Simulation summary

With DFT-PBE, we obtain for rock salt TiN (Fm-3m, cubic) a DOS within ~0.2 eV of EF of 0.429 states/eV per atom and a mean Fermi speed of 6.954 10⁵ m/s. With DFT (LDA), we obtain for SrHfO3 (P4/mbm, tetragonal) a lattice parameter a of 5.660 angstrom, a cell length c of 4.104 angstrom, a density ρ of 7.936 g/cm^3 and an average nearest-neighbor distance ⟨dNN⟩ of 2.155 angstrom. Experiment gives SrHfO3 (orthorhombic perovskite, Pnma) a density of 7.6 g/cm³. Calculations on hydrophilite (CaCl2) with DFT-PBEsol yield a bulk modulus B0 of 22 GPa. Calculations on Li2TaNbO6 (R3, rhombohedral) (R3 order with 54% unlike pairs) with DFT-PBEsol yield a density ρ of 5.308 g/cm^3 and an average nearest-neighbor distance ⟨dNN⟩ of 1.924 angstrom. Calculations on AlYSc2O6 (R32) with SevenNet-l3i5+D3(BJ) (machine-learned potential) (remark: without LO-TO splitting) yield a maximum zone-center phonon frequency (no LO-TO splitting) of 697 cm-1. Calculations on ZrSi5C6 (P3m1, trigonal) with GFN1-xTB (tight binding) yield an electron effective mass m* of 2.39 m_e. Calculations on Mg2WB6 (P6/mmm, hexagonal) (+2% biaxial strain in the (0001) plane, other dimensions held) with DFT-PBE yield a DOS within ~0.2 eV of EF of 0.262 states/eV per atom. Calculations on 4H-ZnS with DFT (LDA) (remark: without LO-TO splitting) yield a maximum zone-center phonon frequency (no LO-TO splitting) of 352 cm-1. When ZnS (F-43m) is measured, the highest zone-centre phonon is 277 cm⁻¹ (Raman scattering at room temperature). With DFT-r2SCAN, we obtain for CsAuAgCl3 (Ama2, orthorhombic) a heat of formation of -1.0 eV per atom. Calculations on MgZn5S6 (Cm, monoclinic) (at 2 GPa) with PBE0@PBE yield a calculated VBM–CBM gap of 4.2 eV. Calculations on Pd (Fm-3m) (-3% biaxial strain in the (110) plane) with PET-OMAD-S (machine-learned potential) yield a strain energy Es of 19.27 meV per atom and an average in-plane stress (σxx + σyy)/2 (tensile > 0) of -7.172 GPa. With DFT-PBEsol, we obtain for a nanosheet of ordered TiS1.5Se0.5 (on the lattice of Hf2S3Se) (remark: doubtful: the cells may differ in a second way, such as a distortion that only some of them made, so their differences needn't come from the stated change) an electron affinity (EA) of 5.5 eV. Calculations on Ga3Al3As5Sb (P3m1, trigonal) with DFT-PBE yield a cell volume per atom of 25 Å3/atom. With PBE+U, we obtain for EuAl2Se4 (Cccm, orthorhombic) a largest atomic spin magnetic moment of 6.740 Bohr magnetons. Calculations on Ga3Al4PAs6 (Cm, monoclinic) (-2% biaxial strain in the (100) plane) with AM05 yield a calculated lowest direct bandgap of 1.375 eV. Calculations on Dy5Co2Bi (I4/mcm, tetragonal) with DFT-PBE yield a lattice parameter a of 7.613 angstrom and a cell length c of 13.78 angstrom.